Calculated properties

Calculations on antimonous chloride (Pnma, No. 62) with r²SCAN+rVV10 yield a field gradient Vzz (Sb) of -24.7 ×10²¹ V/m², a field gradient's asymmetry (Sb) of 0.23, a quadrupole coupling size (Sb) of 324 MHz and a highest NQR line (Sb) of 96.3 MHz. Experiment gives it a field gradient asymmetry of 0.187 (for Sb, by Mössbauer spectroscopy).
Calculations on C12H16F4O4 (P-1, No. 2) with r²SCAN+rVV10 yield an electrons per atom (filled shells, C 2p) of 2.6, a band centre from the valence band top (filled shells, C 2p) of -4.42 eV, an electrons per atom (filled shells, H 1s) of 0.7, a band centre from the valence band top (filled shells, H 1s) of -4.33 eV, an electrons per atom (filled shells, O 2p) of 4.4 and a band centre from the valence band top (filled shells, O 2p) of -3.11 eV.